Computed values

rhombohedral Cu3VTe3Se (R3m)
functional: HSE
theoretical least direct gap: 1.52 eV
density: 5.68 g/cm³
energy above competing phases: 51 meV/atom

cubic Zr4Pt2N(100) (Fd-3m)
functional: r2SCAN+rVV10
work function: 3.58 eV

monoclinic BaPd2S4(001) (P2_1/m)
functional: r²SCAN
remark: may be polar
surface energy: 0.67 J/m²

tetragonal CuBe2GaTe4 (I-4), temperature: 300
functional: Boltzmann equation in r2SCAN+rVV10
mean lattice thermal conductivity at 300 K by the Boltzmann equation in r2SCAN: 19.03 W/(m K)
lattice thermal conductivity in its worst direction at 300 K by the Boltzmann equation in r2SCAN: 17.86 W/(m K)
ratio of the best direction's lattice thermal conductivity to the worst's at 300 K by the Boltzmann equation in r2SCAN: 1.10
mean width of the phonons, as a share of their frequency, in r2SCAN with dispersion forces at 300 K: 0.7 %
share of the lattice thermal conductivity that is tunnelling between modes at 300 K by the Boltzmann equation in r2SCAN: 0.27 %

trigonal CaZn2As2 (P-3m1)
functional: evGW0 from r2SCAN
least direct gap by evGW0: 1.55 eV

tetragonal MnNiAl2 (P4/mmm)
functional: GGA-PBEsol
mean spin polarisation of a current that phonons alone scatter: 51 %
largest spin polarisation along any direction of a current that phonons alone scatter: 62 %
size of the mean spin polarisation of a current that phonons alone scatter: 51 %
phonon-limited resistivity at 300 K along the best direction: 6.56 μΩ cm

SiSe2 (Fdd2)
functional: HSE06+D3
theoretical band gap: 3.15 eV
experiment: SiSe2 (phase not stated): band gap 2.4 eV

WMoC2 (Pmm2), (001) surface
functional: r²SCAN
surface energy: 3.52 J/m²

orthorhombic barium perchlorate (Ba(ClO4)2) (Fddd)
functional: r2SCAN+rVV10
density-of-states mass of the electrons: 0.71 mₑ
density-of-states mass of the holes: 11.26 mₑ
electrons' least distance to the next band, among the states near their edge: 0.10 eV
electron mass in the lightest direction: 0.73 mₑ
electron mass in the heaviest direction: 0.85 mₑ
distance from the electrons' edge to the other spin's: 0.00 eV

α2-trititanium aluminide
functional: r²SCAN
volume: 16.6 Å³ per atom
experiment: volume 16.72 Å³/atom (300 K, diffraction)

tetragonal Ba10Sb4O3 (I4/mmm)
functional: Ziman's formula (on r2SCAN's electron-phonon coupling, with PBEsol's spin-orbit correction)
rise of the phonon-limited resistivity with temperature at 300 K: 0.346 % per K

CaAu2 (Imma), (011) surface
functional: r2SCAN+rVV10
work function: 3.83 eV

monoclinic sodium orthoantimonate (Na3SbO4) (P2/c), (10-1) surface plane
functional: r²SCAN
ionization potential: 5.38 eV

tetragonal Tb2Ti2O5S2 (I4/mmm)
functional: HSE
volume: 14.8 Å³ per atom
experiment: volume 14.89 Å³/atom (diffraction)

HfTi5N5 (C2/m)
functional: r2SCAN+DMFT at 600 K with no U on the anions
weight of the conductivity under 0.5 eV by DMFT, as a share of the bands': 98 %
daylight transmittance of a metal's 10 nm film by DMFT: 34 %
solar absorptance of a flat surface by DMFT: 36.7 %
absorption coefficient at 5000 nm by DMFT: 35.9 per μm
reflectance at 5000 nm by DMFT: 90 %
paramagnet's gap in DMFT's optics: 0.0 eV

CdIn2GeN4 (Pmn21)
functional: HSE
theoretical least direct gap: 1.39 eV

tetragonal SrMg3GeN4 (I4_1/a)
functional: r²SCAN
lattice thermal conductivity along a at 300 K by the Boltzmann equation in r2SCAN: 3.45 W/(m K)
lattice thermal conductivity along b at 300 K by the Boltzmann equation in r2SCAN: 3.45 W/(m K)
lattice thermal conductivity along c at 300 K by the Boltzmann equation in r2SCAN: 3.78 W/(m K)
free path beyond which half of the heat is carried at 300 K by the Boltzmann equation in r2SCAN: 75.6 nm
mean lattice thermal conductivity with one isotope of each element at 300 K by the Boltzmann equation in r2SCAN: 3.59 W/(m K)
share of the heat-carrying phonons' scattering that is by four-phonon collisions at 300 K by the Boltzmann equation in r2SCAN: 7.0 %

orthorhombic TmNiSi2 (Cmcm)
functional: anisotropic Eliashberg theory in r2SCAN
superconducting temperature by anisotropic Eliashberg theory in r2SCAN, with any correction for spin-orbit coupling: 0.3 K

cubic LaCu7O12 (Im-3)
functional: r2SCAN+U
formation energy: -0.98 eV per atom

cubic LiCa3Te4 (Pm-3m)
functional: r2SCAN+rVV10
volume: 30.9 Å³ per atom

hexagonal TlSc4Se3 (P6_3/mmc)
functional: anisotropic Eliashberg theory in r2SCAN
superconducting temperature by anisotropic Eliashberg theory in r2SCAN: 2.8 K

orthorhombic TaW (Imma)
functional: r²SCAN
net magnetic moment: 0.00 μB per atom

BiIrSe (P213)
functional: r2SCAN+rVV10
volume: 21.0 Å³ per atom

orthorhombic TaAl2 (Pnma)
functional: r²SCAN
net magnetic moment: 0.00 μB per atom

tetragonal ordered BeGe0.5Si0.5P2(110) (I-4)
functional: r2SCAN+rVV10
surface energy: 1.32 J/m²

orthorhombic ZnAlON (Pmc2_1)
functional: a fit to the RPA's screening (on r2SCAN's bands)
inverse range of the screening: 1.40 Å⁻¹

tetragonal Ag2BeSnTe4 (I-42m)
functional: r2SCAN+rVV10
formation energy: -0.18 eV per atom

rhombohedral Bi2Te3 (R-3m)
functional: r2SCAN+D4
density: 7.51 g/cm³
energy above competing phases: -64 meV/atom
experiment: density 7.74 g/cm³ (tellurobismuthite)

orthorhombic Zr2TiN2 (Immm)
functional: r²SCAN
volume: 13.4 Å³ per atom

rhombohedral SrRh12B6 (R-3m)
functional: r²SCAN
density: 9.57 g/cm³
energy above competing phases: 14 meV/atom
cohesive energy: 5.85 eV/atom
states at Fermi level: 0.77 per eV per atom

tetragonal ordered ZnGe0.5Si0.5As2 (I-4)
functional: HSE
theoretical least direct gap: 1.47 eV
theoretical band gap with spin-orbit coupling: 1.34 eV
density: 4.97 g/cm³
energy above competing phases: 0 meV/atom

tetragonal Sr5Mg4In4 (I4/m)
functional: r²SCAN
volume: 32.3 Å³ per atom